With WC, we obtain for AuAgIn in P4/nmm (remark: doubtful: it includes the strain energy of another functional's geometry) a formation energy of -0.11 eV per atom. With HSE06 hybrid DFT, we obtain for MgB2C2 in Pnnm (remark: doubtful: it includes the strain energy of another functional's geometry) a formation energy of -0.20 eV per atom. Calculations on LaHgAsO in P4/nmm with DFT-LDA (remark: doubtful: it includes the strain energy of another functional's geometry) yield a formation energy of -1.83 eV per atom. Calculations on CrB-type nickel monoboride with HSE06 hybrid DFT (remark: doubtful: it includes the strain energy of another functional's geometry) yield a formation energy of -0.24 eV per atom. Experimentally, it has a formation enthalpy of -46 kJ/mol (quoted from thermochemical reference data). Calculations on Ti3Ni in P4/mmm with MACE-MPA-0 (machine-learned potential) yield a formation energy of -0.20 eV per atom. Calculations on Al5Bi2AsSb2 in R3m with DFT (PBEsol) yield a formation energy of -0.06 eV per atom. Calculations on BaCa3O4 in Cmmm with TM (remark: doubtful: it includes the strain energy of another functional's geometry) yield a formation energy of -2.85 eV per atom. With SG4, we obtain for Sc2AlGa in P4/mmm a formation energy of -0.55 eV per atom. Calculations on Ir2PdGa in P4/mmm with DFT (PBEsol) yield a formation energy of -0.05 eV per atom. With LAK, we obtain for MgMoRh2 in P4/mmm (remark: doubtful: it includes the strain energy of another functional's geometry) a formation energy of -0.29 eV per atom. Calculations on HfPdAgIn in F-43m with r2SCAN meta-GGA yield a formation energy of -0.41 eV per atom. Calculations on Sc3Sb2Te in P-3m1 with SG4 yield a formation energy of -1.06 eV per atom.